Computed values

HSE06 predicts that cubic manganese tin fluoride MnSnF6 [Fm-3m, #225] (remark: not the ground state) has a volume of 17.0 Å³ per atom. Experiment gives MnSnF6 (R-3) a volume of 14.93 Å³/atom (diffraction).

PBEsol gives TiIrAl [P-62m] (remark: without LO-TO splitting) a highest zone-center phonon frequency of 406 cm⁻¹.

PBEsol predicts that orthorhombic Ca2MgPAs [Cmc21, #36] (+2.4% biaxial strain in the (010) plane, other dimensions held) (remark: without LO-TO splitting) has a highest zone-center phonon frequency of 327 cm⁻¹.

HSE06 predicts that orthorhombic intermetallic MgMnPt2 [Pmmm, #47] (at 3 GPa) has a density of states within about 0.4 eV of the Fermi level of 0.210 states/eV per atom and a largest spin moment on one atom of 4.406 μB.

r2SCAN predicts that rhombohedral intermetallic Pt4Hg [R-3m, #166] (remark: without LO-TO splitting) has a highest zone-center phonon frequency of 179 cm⁻¹.

r2SCAN predicts that hexagonal ordered CuIn0.5Ga0.5O2 [P-6m2, #187] has a formation energy of -1.36 eV per atom.

v2-sregTM gives powellite (CaMoO4) (+2% biaxial strain in the (110) plane) a theoretical smallest direct gap of 3.510 eV. In the lab, unstrained CaMoO4 (I41/a) shows a band gap of 3.87 eV (powder, optical band gap).

r2SCAN predicts that tetragonal calcium palladium indium nitride Ca2PdInN [P4/mmm, #123] has a volume of 19.9 Å³ per atom.

HSE06 gives tetragonal intermetallic Ta4RuCo [I422, #97] a bulk modulus of 239 GPa.

LAK predicts that Ba2LaFeO6 [Fm-3m] (remark: not the ground state; doubtful) has a mean electron effective mass of 0.40 electron masses.

rVV10 predicts that tetragonal thallium bismuth antimonide Tl4BiSb3 [I4/mmm, #139] (on the lattice of In4BiSb3) has a lowest optical phonon at the zone centre (negative if imaginary) of -73.71 cm⁻¹.

vdW-DF-cx gives CdPbS2 [P4/mmm] a volume of 23.0 Å³ per atom.

WC gives rhombohedral calcium lead sulfide CaPbS2 [R-3m, #166] a volume of 24.5 Å³ per atom.

PBEsol+DMFT gives tetragonal La2InNiB2N2 [P-4m2, #115] a theoretical band gap of 0.00 eV.

PET-OMat-S (machine-learned potential) gives cubic intermetallic Co3NiAl8 [Pm-3m, #221] a shear modulus (Hill average) of 45.13 GPa, a Young's modulus (Hill average) of 119.4 GPa, a highest zone-centre vibration of the computed cell of 322.7 cm⁻¹, an energy of mixing from CoAl2 and NiAl2 in the Fm-3m structure of -1.092 meV/atom, a Poisson's ratio (Hill average) of 0.323 and a longitudinal speed of sound in a polycrystal of 6.470 km/s.

HSE06 gives tetragonal rubidium magnesium antimonide RbMg4Sb3 [P4/mmm, #123] (at 8 GPa) a volume of 25.5 Å³ per atom.

PBEsol gives rhombohedral intermetallic Ca2Ag3Au [R-3m, #166] (on the lattice of Ca2Pd3Au) (remark: without LO-TO splitting) a highest zone-center phonon frequency of 262 cm⁻¹.

optB88-vdW predicts that monoclinic intermetallic CoNi3Mn2 [P2/m, #10] (remark: not the ground state; doubtful: it includes the strain energy of another functional's geometry) has a formation energy of 0.03 eV per atom.

r2SCAN predicts that ScHfAl4 [F-43m] has a lowest optical phonon at the zone centre (negative if imaginary) of 151.1 cm⁻¹.

HISS predicts that tetragonal ordered V2Ir3Al0.5In0.5 [I4/mmm, #139] has a volume of 13.9 Å³ per atom.

LDA gives Mg3CdO4 [Pmmm] (-0.75% uniaxial strain along [100]) a mean electronic relative permittivity of 3.864 and a long-wavelength refractive index (mean over directions) of 1.966.

LDA gives Ca2HfZrP4 [P2/m] a density of states within about 0.4 eV of the Fermi level of 0.173 states/eV per atom.

HSE06 predicts that orthorhombic intermetallic HfIrPtAu [Pmmm, #47] (remark: without LO-TO splitting) has a highest zone-center phonon frequency of 172 cm⁻¹.

LDA gives Ag2GeSiS4 [Fmm2] a volume of 20.2 Å³ per atom.

PET-OMat-S (machine-learned potential) gives orthorhombic intermetallic NiCuAl [Imm2, #44] (remark: without LO-TO splitting) a highest zone-center phonon frequency of 302 cm⁻¹.

PET-OMat-S (machine-learned potential) gives Hf2ZrNbN4 [P4mm] a volume of 11.7 Å³ per atom.

PET-OMat-S (machine-learned potential) gives tetragonal intermetallic V8Au [I4/mmm, #139] (+2% biaxial strain in the (001) plane, other dimensions held) an energy relative to the unstrained cell of 12.90 meV/atom and a mean in-plane stress, positive in tension of 7.098 GPa.

PBEsol gives hexagonal lanthanum gadolinium cobalt boride LaGdCo6B4 [P6/mmm, #191] a density of states within about 0.4 eV of the Fermi level of 0.608 states/eV per atom, a spin polarisation near the Fermi level of 2.23 %, a shear modulus (Hill average) of 113.2 GPa, a Young's modulus (Hill average) of 289.0 GPa, an elastic constant C11 of 378.9 GPa and an elastic constant C12 of 105.0 GPa.

PBEsol gives BeCd2Zn3Te6 [P3m1] (remark: without LO-TO splitting) a highest zone-center phonon frequency of 464 cm⁻¹.

PBEsol gives hexagonal calcium tantalum oxide Ca4Ta2O9 [P63/m, #176] (remark: without LO-TO splitting) a highest zone-center phonon frequency of 807 cm⁻¹.

r2SCAN predicts that tetragonal Fr2NaScBr2Cl4 [I4/mmm, #139] (on the lattice of Fr2AgScBr2Cl4) has a mean distance to the nearest neighbour of 2.811 Å and a mean distance from the Na site to its 6 nearest neighbours of 2.824 Å.

r2SCAN predicts that monoclinic ordered Sc0.375In0.375Ga0.25N [P2/m, #10] has a volume of 11.4 Å³ per atom.